Simulation summary

When Rb3Mg2FeF9 (P6_3/mmc) is calculated with PBE+U, the largest on-site spin moment is 3.790 μB.

When MoSi (P213) (+2.4% biaxial strain in the (110) plane, other dimensions held) is calculated with SevenNet-0 (machine-learned potential), the strain energy is 23.20 meV per atom and the avg. in-plane stress (+ = tension) is 9.825 GPa.

We ran GFN1-xTB (tight binding) on ordered AlP0.5As0.5 (P3m1) (+1.2% shear strain between [1-100] and [0001]) and found that its strain energy is 0.257 meV per atom and its shear stress τ is 0.318 GPa.

We ran DFT-PBE on zinc-blende ZnS (F-43m) and found that its mass density is 4.009 g/cc, its mean nearest-neighbor separation is 2.358 Å, its lattice constant a is 5.445 Å and its smallest separation between any zinc atom and another atom is 2.358 Å. Experiment gives it a density of 4 g/cm³ (sphalerite, specific gravity) and a = 5.41 Å (cubic, 300 K).

We ran SevenNet-l3i5 (machine-learned potential) on WCoNi2 (F-43m) and found that its heat of formation is -0.01 eV/atom.

We ran PBE+D3(BJ) on ordered WSe1.5Te0.5 (P3m1) and found that its V/N is 20.9 Å³/atom.

We ran DFT (LDA) on Hf2RuNiSi2 (R-3m) (at 1.5 GPa) and found that its lattice constant a is 3.912 Å, its unit-cell edge length c is 22.33 Å, its mass density is 9.643 g/cc, its mean nearest-neighbor separation is 2.475 Å, its shortest Ni–neighbor distance in the first coordination shell is 2.404 Å and its longest Ni–neighbour distance in the first coordination sphere is 2.547 Å.

When ordered WGe0.5Si1.5 (I4_1md) is calculated with MACE-MPA-0 (machine-learned potential), the elastic stiffness constant C44 is 164.9 GPa, the Poisson's ratio (Hill) is 0.228, the polycrystalline longitudinal elastic wave velocity vl is 6.985 km/s, the transverse sound velocity vt of the polycrystalline aggregate is 4.146 km/s and the Debye temperature derived from elastic moduli is 568.3 K.

When Ti3C2Ge (P6_3/mmc) is calculated with DFT (LDA), the DOS within ~0.4 eV of EF is 0.299 states/eV per atom.

We ran SevenNet-0 (machine-learned potential) on Ge2SnSiO8 (Pmmm) and found that its B0 is 216 GPa.

We ran DFT-PBE on a sheet of CrNbSe4 and found that its net spin moment is 0.42 μB/atom.

We ran DFT (LDA) on Sn5C4Ge (R3m) and found that its DOS within ~0.2 eV of EF is 0.331 states/eV per atom.

We ran DFT-PBEsol on In2AlGaAs4 (Pm) (+1.5% uniaxial strain along [100]) and found that its strain energy is 1.554 meV per atom and its uniaxial stress (+ tensile, − compressive) is 1.319 GPa.

We ran DFT-PBE on B1 yttrium nitride (-1.6% uniaxial strain along [110]) (remark: without LO-TO splitting) and found that its highest Γ-point phonon frequency is 200 cm-1.

We ran DFT-r2SCAN on Li5Mn2Ni5O12 (C2) and found that its calculated E_CBM − E_VBM over the mesh k-points only (may exceed the true Eg, taken as 0 if below 0.1 eV) is 0.11 eV.

When CdMgZn2Te4 (Pmm2) is calculated with MACE-MPA-0 (machine-learned potential), the V/N is 32.7 Å³/atom.

When ordered Sn0.5Si0.5O2 (Cmmm) (+3% biaxial strain in the (001) plane, other dimensions held) is calculated with CHGNet 0.3.0 (machine-learned potential), the strain energy is 24.15 meV per atom and the avg. in-plane stress (+ = tension) is 11.56 GPa.

When hexagonal nickel selenide (+1% biaxial strain in the (11-20) plane) is calculated with DFT (LDA), the V/N is 14.4 Å³/atom. In experiments on unstrained NiSe (P63/mmc), the volume is 15.51 Å³/atom (diffraction).

We ran DFT-PBE on copper gallium sulfide (CuGaS2) (P3m1) (-1.5% biaxial strain in the (0001) plane) and found that its calculated bandgap energy is 0.00 eV. Measurements on unstrained CuGaS2 (I-42d) find a band gap of 2.46 eV (single crystal, 110 K, direct, A transition, E parallel c, stoichiometric yellow crystal, reflection).

We ran r2SCAN+rVV10 on Sc5BN6 (R32) and found that its V/N is 12.4 Å³/atom.

We ran TPSS on anti-Ruddlesden–Popper Ca4As2O (+2% uniaxial strain along [001], other dimensions held) and found that its calculated direct gap Eg,dir is 1.494 eV.

When 4H-tin disulfide is calculated with PBE+D3(BJ), the V/N is 22.6 Å³/atom.

When Ta4Nb3C7 (R-3m) is calculated with PET-OMat-S (machine-learned potential), the frequency of the lowest Γ-point optical mode (negative values denote imaginary frequencies) is 63.15 cm-1.

When ScRh6C2S2 (Pm) is calculated with BLYP, the heat of formation is -0.24 eV/atom.